{"compound": "antiperovskite Fe₃NiN", "method": "revPBE", "magnetic moment per atom [μB per atom]": 1.65, "expt.": "saturation moment per atom 1.43 μB (powder)"}
{"compound": "Li₂CoCl₄", "space_group": "Cmmm", "method": "PBE0", "magnetic moment per atom [μB per atom]": 0.43, "expt.": "saturation moment per atom 0.34 μB (powder, in a saturating field, 2.5 K, SQUID magnetisation at 70 kOe)"}
{"compound": "Ti₃Co₃Ge₂Si", "space_group": "P-62m", "method": "DFT (LDA)", "magnetic moment per atom [μB per atom]": 0.04}
{"compound": "Fe (iron)", "space_group": "I4/mmm", "system": "-3% equibiaxial strain in (100)", "method": "DFT-PBE", "magnetic moment per atom [μB per atom]": 0.00, "expt.": "Fe (bct, I4/mmm): saturation moment per atom 2.2 μB (40 K, 0.8 nm film on MgO(001), Au capped, polarised neutron reflection)"}